First-principles data

At the HSE06 level, rhombohedral lithium hexafluorophosphate [No. 148] shows a theoretical Eg^dir of 10.97 eV. At the r2SCAN+U with the gap of HSE06, with independent particles level, tetragonal VTaO₄ [No. 109] shows a film extinction coefficient at 365 nm of 0.37 and a real part of the film's complex refractive index at 365 nm of 2.24. Measurements on LiIO3 (P63) find a volume of 13.44 Å³/atom (diffraction). According to r2SCAN, hexagonal lithium iodate has a cell volume per atom of 13.4 A^3/atom. At the r2SCAN level, monoclinic Sn₄Co₃ [No. 12] shows a density of 8.62 g/cm³, a signed distance to the hull of all other phases (positive above) of 70 meV per atom, an energy of cohesion of 3.82 eV atom⁻¹ and a density of states at the Fermi energy of 0.49 per eV per atom. At the isotropic Eliashberg theory in r2SCAN level, γ''-Ni₃Nb [No. 139] shows a superconducting Tc within the isotropic approximation to Eliashberg theory of 0.0 K. At the r2SCAN+DMFT at 600 K with J = 0.1 eV and a fixed double counting level, Fe3GaSi2 [P6/mmm] (j: 0.1, double counting: fixed, bands: r2scan, kelvin: 600) shows a change in resistivity ρ on lowering the assumed scattering rate from Γ to Γ/10 of 69 %. At the r2SCAN+U level, Zn2Ti3O8 [P63mc] shows a G of 58 GPa and a modulus of elasticity in tension of 157 GPa. According to G₀W₀@PBEsol, orthorhombic Fe₆MnGe [No. 65] has a G0W0/PBEsol hot-electron lifetime at 2 eV of 2.9 fs, a PBEsol+G₀W₀ inelastic mean free path (IMFP) of 2 eV electrons of 0.7 nm, a PBEsol+G₀W₀ inelastic mean free path (IMFP) of 5 eV electrons of 0.7 nm, a τh at 2 eV (G₀W₀, PBEsol starting point) of 3.4 fs, a hole inelastic mean free path at 2 eV (G0W0 on top of PBEsol) of 0.3 nm and a majority/minority spin ratio of the hot-electron mean free path at 2 eV from one-shot GW on top of PBEsol of 4.1. At the Boltzmann equation in r2SCAN level, orthorhombic ZnSiAsP [No. 24] shows a proportion of κL due to wave-like phonon tunnelling at room temperature (Boltzmann equation, r2SCAN) of 0.41 %, a κph anisotropy ratio (max/min, 300 K, r2SCAN-BTE) of 1.08, a κ_lat along the lowest-conductivity axis (T = 300 K, BTE, r²SCAN) of 19.17 W m-1 K-1, a r2SCAN BTE mode-averaged phonon linewidth normalized by frequency at room temperature of 0.71 % and an average lattice thermal conductivity at room temperature from the Boltzmann transport equation with r2SCAN of 20.04 W m-1 K-1. As measured, MnGa2S4 (I-4) has a band gap of 3.47 eV (single crystal, in the basal plane, spectroscopic ellipsometry). According to HSE06, MnGa2S4 [I-4] has a theoretical Eg^dir of 3.58 eV. At the HSE06 level, monoclinic VNiO₄ [No. 12] shows a theoretical Eg^dir of 1.63 eV. At the r2SCAN, from the optical spectrum level, cubic Nb₃Sb [No. 223] shows an intraband plasma frequency of 2.43 eV. At the Boltzmann equation in r2SCAN+rVV10 level, HgSiSb2 [I-42d] (remark: without scattering by electrons) shows a κph anisotropy ratio (max/min, 300 K, r2SCAN-BTE) of 1.16, a κ_lat along the lowest-conductivity axis (T = 300 K, BTE, r²SCAN) of 1.22 W m-1 K-1 and an average lattice thermal conductivity at room temperature from the Boltzmann transport equation with r2SCAN of 1.35 W m-1 K-1. According to r2SCAN, orthorhombic SnPd₅Mg₂ [No. 55] has a formation enthalpy of -0.67 eV atom⁻¹. At the full matrix elements in PBEsol, on HSE06's bands level, cubic BeZn₃Te₄ [No. 215] shows a μp (full-matrix-element calculation) of 150 cm²/(V s). At the r2SCAN level, rhombohedral BiSbTe₂S [No. 160] shows a formation enthalpy of -0.25 eV atom⁻¹.